Calculated properties

PBEsol run on Cd4Zn3S5Te2 (R3m, #160), P = 4.5 GPa finished: V/N = 23.0 Å³ per atom
HSE06 run on CuAl2-type AgIn2, P = 0.5 GPa finished: minimum optical phonon frequency ω_min at the Γ point (imaginary modes negative) = 53.15 cm-1
RPA@r²SCAN run on SnGe2O6 (P-31m, #162) finished: E_f = -1.88 eV per atom
EV93 run on RbYSTe (R3m, #160) finished: mean electronic dielectric constant ε∞ = 5.403, direction-averaged n(0) = 2.324, optical anisotropy Δn (ne − no) = -0.366
HSE06 run on TiGe2O6 (P-31m, #162) finished: calculated minimum direct band gap = 4.138 eV
HSE06 run on Sr3Ca5N4F4 (Cm, #8) finished: G_Hill = 36.50 GPa, VRH Young's modulus = 91.38 GPa, highest Γ-point phonon frequency of the simulation cell = 509.0 cm-1, energy relative to the composition-weighted average of Sr2NF and Ca2NF in their Fd-3m forms = 19.28 meV atom⁻¹, Poisson's ratio from the Hill-averaged bulk and shear moduli = 0.252, isotropic aggregate VP = 5.505 km/s
PBEsol run on Rb4SeTe (R-3m), -3.6% biaxial strain in the (11-20) plane, other dimensions held finished: ΔE vs. the undeformed cell = 12.87 meV atom⁻¹, mean in-plane stress σ∥ (positive = tensile) = -1.350 GPa
N12 run on HfTi4Mn (C2/m, #12), (001) biaxial strain, ε = -3.6% finished: V/N = 15.4 Å³ per atom
r2SCAN run on Na6TePo2 (Immm) finished: V/N = 33.8 Å³ per atom
rMS-RPBEl run on MgSbAs (I2_12_12_1, #24) finished: V/N = 27.9 Å³ per atom
HSE06 run on Ti2NbC (C2/m) finished: E_f = -0.51 eV per atom
HSE12s run on Rb3KCu4O4 (Imm2, #44) finished: calculated E_gap = 2.63 eV
PET-MAD-S 1.6 (machine-learned potential) run on Mg2La2Pd (I4/mmm, #139), (001) biaxial strain, ε = -1.5% finished: ΔE vs. the undeformed cell = 1.546 meV atom⁻¹, mean in-plane stress σ∥ (positive = tensile) = -0.610 GPa
PBEsol run on BiPO4 (Cmcm) finished: V/N = 13.3 Å³ per atom [observed: BiPO4 (P21/m): volume = 13.44 Å³/atom (diffraction)]
MS-PBEl run on TaRhCo (P6_3/mmc, #194) finished: DOS within ~0.2 eV of EF = 0.926 states/eV per atom
r2SCAN run on La3CuAl3Si2 (P-62m, #189) finished: bulk resistivity at room temperature = 115.6 μΩ-cm
WC run on full-Heusler TiCo2Ga, (001) biaxial strain, ε = +3% finished: net magnetization = 0.23 Bohr magnetons per atom [observed: unstrained TiCo2Ga (L2_1, Fm-3m): saturation moment per atom = 0.2 μB]
r2SCAN run on hexagonal MnCoGe finished: V/N = 12.7 Å³ per atom
r²SCAN+rVV10 run on C15 TaCo2 (Fd-3m) finished: V/N = 12.7 Å³ per atom [observed: volume = 12.59 Å³/atom (diffraction)]
HISS run on MnSiO3 (R-3, #148), (0001) biaxial strain, ε = +1.6% finished: minimum optical phonon frequency ω_min at the Γ point (imaginary modes negative) = 176.8 cm-1
HISS run on Mg5S4Te (I-4m2, #119), (001) biaxial strain, ε = +2% finished: calculated minimum direct band gap = 3.357 eV
PET-OMat-S (machine-learned potential) run on YIn4P5 (I-4m2, #119) finished: bulk elastic modulus = 57 GPa
HSE06+D3(BJ) run on Pt2TeS3 (P-3m1, #164) (remark: doubtful: it relaxed to a cell whose proportions differ from the given one's by over 8%) finished: DOS within ~0.4 eV of EF = 0.147 states/eV per atom, G_Hill = 45.69 GPa, VRH Young's modulus = 111.2 GPa, elastic modulus C11 = 223.1 GPa, elastic modulus C12 = 68.76 GPa, elastic modulus C13 = 43.02 GPa
rVV10 run on PtSnS2Te2 (P3m1, #156) (remark: doubtful: it relaxed to a cell whose proportions differ from the given one's by over 8%) finished: DOS within ~0.2 eV of EF = 0.417 states/eV per atom, G_Hill = 12.92 GPa, VRH Young's modulus = 35.21 GPa, elastic modulus C11 = 84.33 GPa, elastic modulus C12 = 48.67 GPa, elastic modulus C13 = 31.61 GPa